First-principles data

PBEsol gives Hf4GeSn3 (P-43m) (on the lattice of Pb4GeSn3) (remark: without LO-TO splitting) an ω_max(Γ) of 162 cm⁻¹. optB88-vdW gives LaGaSe2 (P21) (pressure: 1 GPa) a cell volume per atom of 25.5 Å3/atom. PBEsol predicts that Sr4AlGa3O10 (Fmm2) (remark: without LO-TO splitting) has an ω_max(Γ) of 725 cm⁻¹. r2SCAN50 gives InAl3P3As (P3m1) a calculated minimum direct band gap of 4.637 eV. r2SCAN predicts that AlRhF6 (R-3) has a cell volume per atom of 11.1 Å3/atom. PBEsol gives MgCd2Te3 (Cmc21) (-1.5% strain applied along the [001] axis) (remark: without LO-TO splitting) an ω_max(Γ) of 248 cm⁻¹. B3LYP gives Li2PtO3 (C2/m) (+2.25% strain applied along the [100] axis) a calculated minimum direct band gap of 4.109 eV. Experiment gives unstrained Li2PtO3 (C2/m) a band gap of 2.3 eV (UV-visible reflectance). r2SCAN gives MgHgS2 (P-4m2) (-3% uniaxial strain along [100], other dimensions held) a mean distance to the closest neighbouring atom of 2.452 Å, a smallest first-neighbour distance of sulfur of 2.419 Å and a largest S–ligand distance in the first coordination shell of 2.548 Å.